| formula | space group | system | functional | remark | result | measured |
|---|---|---|---|---|---|---|
| Co2SiO4 | Pnma | - | BEEF-vdW | - | spin magnetic moment of Co 2.53 μB | ordered moment = 3.3 μB (orthorhombic, for Co, 4.2 K) |
| scandium chromium oxide Sc3CrO6 | R-3 | - | DFT (LDA) | the highest polar mode's | zone-center transverse-optic mode frequency ωTO 633 cm-1 | - |
| C15 ScAl2 | Fd-3m | - | PBE0 | - | average volume per atom 18 Å^3/atom | - |
| Nb5Ge3 | I4/mcm | - | AM05 | - | formation energy per atom -0.6 eV atom⁻¹ | - |
| tetragonal SrWO4 | - | - | HSE06+D3 | - | static k value 9 | static permittivity = 8.6 (powder, microwave permittivity measurement) |
| Li2O | Fm-3m | - | HSEsol | - | average volume per atom 8 Å^3/atom | volume = 8.19 Å³/atom (diffraction) |
| blythite (Mn5Si3O12) | - | - | PBE+D3 | D3 may have made this false | formation energy per atom -2.1 eV atom⁻¹ | - |
| CaMn2O4 | Pbcm | - | BLYP | - | longitudinal sound speed 5.02 km/s; shear-wave speed 3.25 km/s; θ_Debye 438 K | - |
| MgAl2O4 spinel | Fd-3m | - | r²SCANh | - | unit cell dimension a 8.062 Å | a = 8.08 Å |
| cubic spinel CdCr2O4 | - | - | vdW-DF3-opt2 | without LO-TO splitting | highest optical phonon frequency at Γ 660 cm-1 | highest zone-centre phonon = 647 cm⁻¹ (cubic spinel, single crystal, 290 K, Raman scattering) |
| strontium niobium oxide Sr5Nb4O15 | P-3c1 | - | DFT (LDA) | - | formation energy per atom -3.3 eV atom⁻¹ | - |
| zinc-blende CuI | - | - | RPBE | - | unit cell dimension a 6.194 Å | a = 6.043 Å (sphalerite, 298 K) |
| AgBiP2S6 | P-1 | - | r²SCAN+rVV10 | - | cohesive energy per atom 3.48 eV atom⁻¹ | - |
| wurtzite CuH | - | - | vdW-DF-cx | - | elastic modulus C33 163 GPa; elastic modulus C44 34.7 GPa; elastic modulus C66 32.3 GPa | - |
| Lu-Ir compound LuIr2 | Fd-3m | on the r2SCAN structure | RPA | - | formation energy per atom -0.8 eV atom⁻¹ | - |
| Tl2Te | C2/c | - | PBE0 | - | theoretical band gap Eg 1.5 eV | - |